Formula, Symmetry, Case, observed, Method, Remark, Result
Rb2Li6Pd, P-3m1, -, -, r2SCAN meta-GGA, -, computed band gap 0.00 eV
ZrCuSiAs, P4/nmm, -, -, r2SCAN meta-GGA, -, volume 16.1 Å³/atom
InNi₂Y₂, "Cmmm, #65", -, -, r2SCAN meta-GGA, -, formation energy -0.54 eV/atom
AlGeAsO₆, "P312, #149", -, -, r2SCAN meta-GGA, -, magnetic moment 0.00 μB/atom
LiTa3O8, C2/c, -, -, r2SCAN meta-GGA, -, density 8.19 g/cm³; energy above competing phases -10 meV/atom; cohesive energy 7.05 eV/atom
KVO₂(OH)₂ (potassium dihydrogen vanadate), "P2₁2₁2₁, #19", compare: mixture, -, DFT-LDA, -, volume in LDA 12.15 Å³ per atom; formation energy in LDA -2.081 eV per atom
Ag9Au2Sb, C2/m, -, -, DFT (PBEsol), -, volume 17.4 Å³/atom
"SiO2: α-quartz with 1 N added and 2 O removed, in charge state +1, structure 39ada9", -, -, -, our DFT code (PBEsol), -, energy from the start -0.89 eV
TiAcRbO₄, "P2₁2₁2₁, #19", -, -, r2SCAN meta-GGA, -, volume 16.8 Å³/atom
Cs2PtH6, Fm-3m, Ba on Cs's site, -, HSE06 hybrid DFT, -, "defect's acceptor level by HSE06, above the valence-band top 4.89 eV"
MgLiNaS₂, "P3m1, #156", -, -, "r²SCAN+U ΔSCF, scaled to measurement", -, energy of Eu²⁺'s lowest 4f-5d absorption 2.52 eV; energy of Eu²⁺'s 5d-4f emission 2.32 eV
double perovskite barium lutetium tantalate, -, -, -, r2SCAN meta-GGA, -, formation energy -3.49 eV/atom
ZnPb₇I₁₆, "Cm, #8", spin polarization neglected, -, rev-vdW-DF2, -, volume 42.4 Å³/atom
Cs3Tl2Br9, P-3m1, -, -, r²SCAN+rVV10, -, volume 35.1 Å³/atom
10^18.5 cm⁻³ Zn-doped GaSb from growth at 600 °C and anion share 0.5, -, -, -, our DFT code (r²SCAN), -, log10 of the holes per cm³ 18.68; log10 of the solubility per cm³ 20.66; supersaturation -0.878 eV
Au deposited at 330 K and 0.3 ML/s on Pd(100) under −2% strain, -, -, -, PBE hop and exchange barriers with kinetic Monte Carlo, -, atoms swapped into the seed 0.0 %
TiSiAs, "P4/nmm, #129", -, -, r2SCAN meta-GGA, -, magnetic moment 0.00 μB/atom
BaYI5, P21/m, -, -, r²SCAN+rVV10, -, density 4.87 g/cm³; energy above competing phases 73 meV/atom; cohesive energy 3.73 eV/atom
RuLaSi, "P4/nmm, #129", -, -, DFT (PBE), -, formation energy -0.78 eV/atom
"W–4Re strained −1% glide, +1% normal", -, -, -, VASP (PBE) with the Peierls-Nabarro model, -, shear modulus 151 GPa; tetragonal shear modulus C′ 158 GPa; Peierls stress 4.80 GPa
cubic perovskite strontium manganite, -, -, "ordered moment = 2.6 μB (cubic perovskite, for Mn)", r²SCAN+U, -, largest atomic moment 2.51 μB; magnetisation 0.00 T; lead of parallel spins over the best other order -75 meV per magnetic atom
(221) Pd₃ScH surface, "Pm3̄m, #221", -, -, r²SCAN+rVV10, -, surface energy 1.70 J/m2
NdBeSi, P63/mmc, (10-12) surface, -, r2SCAN meta-GGA, -, work function 3.46 eV
LaCuSb2, P4/nmm, -, -, r2SCAN meta-GGA, -, volume 25.1 Å³/atom
CsCl-type barium selenide, -, -, BaSe (Fm-3m): volume = 35.94 Å³/atom (diffraction), r²SCAN+rVV10, -, volume 30.9 Å³/atom
LaMg2PdSi, I4/mmm, -, -, r2SCAN meta-GGA, -, formation energy -0.64 eV/atom
NC–Si–NH–Si(NH)–F surface dimer under −1% strain, -, -, -, "VASP (PBE, initial state)", -, N 1s shift -0.36 eV; Si 2p shift of the left atom 0.62 eV
NiY₂BaO₅, "Immm, #71", neutral O vacancy (VO), -, r²SCAN+U, -, change of the net moment by a vacancy 0.00 μB
Si with 5×10¹⁶ cm⁻³ Bi at −0.2% strain, -, -, -, "effective-mass theory with HSE06 parameters and dopant level, in ionisation statistics", -, freeze-out temperature 132 K
(001) TiInSBr₅ surface, "P2/m, #10", -, -, the study of adsorption in HSE06+D4 (starting from r²SCAN+rVV10's structures), -, adsorption energy of H by HSE06+D4 -0.15 eV
PbPt₂, "I4/mmm, #139", -, -, r²SCAN+rVV10, -, magnetic moment 0.00 μB/atom
NiEr₂Sb₂, "R3m, #160", -, -, DFT (PBEsol), 4f moments left out, magnetic moment 0.00 μB/atom